| Compound | Space group | System | Method | Remark | Result | observed |
|---|---|---|---|---|---|---|
| strontium dioxide | I4/mmm | 3 GPa | DD-RSH-CAM | - | calculated band gap 6.59 eV | - |
| BaIn6Si2 | P4/mmm | in the BaIn6Al2 lattice | GGA-PBEsol | - | density of states within about 0.2 eV of the Fermi level 0.513 states/eV per atom | - |
| alpha-nitrogen (N) | - | Pa-3 starting geometry | GW (G0W0@HSE06) | - | calculated smallest direct gap 14.18 eV | N2 (Pa-3): optical gap 8.5 eV (film, 6 K, VUV absorption) |
| MoPt2Cu | I4/mmm | - | vdW-DF-C09 | doubtful: it includes the strain energy of another functional's geometry | formation energy -0.17 eV/atom | - |